| formula | symmetry | case | observed | method | remark | result |
|---|---|---|---|---|---|---|
| Cs | No. 225 | - | Cs (Im-3m): volume 111.66 Å³/atom (78 K, diffraction) | r2SCAN+D3 | - | volume 121.1 Å³/atom |
| Li2In2SiS6 | Cc | - | - | HSE06 | - | formation energy -0.99 eV/atom |
| VOCl | No. 59 | - | ordered moment 1.48 μB (orthorhombic, for V, 4 K) | r2SCAN+D4 | - | spin moment of V 1.48 μB |
| TiBr$_2$ | No. 164 | - | - | r2SCAN+D3 | - | volume 26.0 Å³/atom |
| CsMnBr$_3$ | No. 194 | - | - | PBE0 | in its own antiferromagnetic order | net magnetic moment 0.00 μB/atom |
| cubic TaC | - | - | formation enthalpy -35 kcal/mol (298 K) | r2SCAN+D4 | - | formation energy -0.70 eV/atom |
| B19 TiPd | - | - | - | r2SCAN-L | - | formation energy -0.48 eV/atom |
| helvite (Be$_3$Mn$_4$Si$_3$O$_{12}$S) | - | - | - | LAK | - | formation energy -2.65 eV/atom |
| AlB2-type CrB$_2$ | No. 191 | - | C33 343.3 GPa (single crystal, 300 K, rectangular parallelepiped resonance), C44 143.1 GPa (single crystal, 300 K, rectangular parallelepiped resonance), C66 233.2 GPa (single crystal, 300 K, rectangular parallelepiped resonance) | r2SCAN0 | - | elastic constant C33 403 GPa; elastic constant C44 170 GPa; elastic constant C66 280 GPa |
| EuIrGe$_3$ | No. 107 | - | - | r²SCAN | - | formation energy -0.64 eV/atom |
| K$_2$EuGeSe$_5$ | No. 14 | - | - | RPBE | it relaxed far from the starting structure | net magnetic moment 0.78 μB/atom |
| CsCl-type TlI | - | - | zone-centre TO phonon 52 cm⁻¹ (CsCl type) | r²SCAN | without LO-TO splitting | highest zone-center phonon frequency 24 cm-1 |
| Pb$_7$O$_4$(BO$_3$)Br$_3$ | No. 15 | at the r2SCAN geometry | - | G₀W₀@r2SCAN | - | calculated least direct gap 3.36 eV |
| Fe$_2$Mo$_3$O$_8$ | No. 186 | - | ordered moment 4.61 μB (hexagonal polar, for Fe, 1.7 K, neutron powder diffraction) | PBE+U | - | spin moment of Fe 3.43 μB; spin moment of Mo 1.13 μB |
| 2H-SnS$_2$ | No. 164 | - | bulk modulus 27.9 GPa | vdW-DF2, under hydrostatic pressure | - | bulk modulus 22 GPa |
| α-VIr | Cmmm | - | - | PBE0 | - | spin moment of V 0.80 μB |